Crystal; Symmetry; measured; Theory; Remark; Result
Na2MgSn; P63/mmc; volume 27.85 Å³/atom (293 K, diffraction); r2SCAN+rVV10; -; volume 27.2 Å³ per atom
GeSeV (0 0 1) surface; P4/nmm; -; r2SCAN; -; surface energy 0.45 J/m²
spinel CdO4Rh2; -; -; G₀W₀@r2SCAN; -; calculated excess of the least direct gap over the band gap by G0W0, before the exciton 0.00 eV
MoO6W; P21; -; r2SCAN+rVV10; -; energy of formation -2.21 eV per atom
CaNaO4V; Cmcm; volume 13.80 Å³/atom (diffraction); r2SCAN; -; volume 13.8 Å³ per atom
WS2 with a MoS2 content of 25% and niobium doping of 10^20.5 cm⁻³, for a growth temperature of 1100 °C and an anion share of 0.92; -; -; VASP (PBEsol with hybrid band edges); -; "log10 of the holes per cm³ 20.50; acceptor level 0.184 eV; supersaturation -0.0526 eV"
Cu2O with 10^19 lithium dopant atoms per cubic centimetre, synthesized at 1020 °C with the anion share set to 0.25; -; -; VASP (PBEsol); -; acceptor level 0.145 eV
B2O4Sr; Pbcn; -; r2SCAN; -; electronic permittivity by r2SCAN 2.64
C in Al44Ga4N48; -; -; HSE (32% exact exchange); -; energy over the unstrained binaries 3 meV per cation
TbFe2Si2; I4/mmm; -; r2SCAN; -; energy of formation -0.58 eV per atom
BeSiZr; P63/mmc; -; r2SCAN+rVV10; -; volume 14.4 Å³ per atom
N8O6P6Sr3; P-3; -; r2SCAN+U, at the ground state's structure; -; estimated depth of Eu²⁺'s 5d level below the conduction band 1.60 eV
PdPt4Si (1 0 3) surface; I4/mcm; -; r2SCAN; -; surface energy 1.52 J/m²
WS2 with 10^20.3 niobium dopant atoms per cubic centimetre, synthesized at 1100 °C with the anion share set to 0; -; -; our DFT code (r2SCAN); an upper limit; log10 of the compensating charge per cm³ 12
F8MgPbZr; C2/c; -; HSE06; -; calculated band gap 7.10 eV
CdF4Nd4S5; P4/nmm; -; r2SCAN; -; volume 18.9 Å³ per atom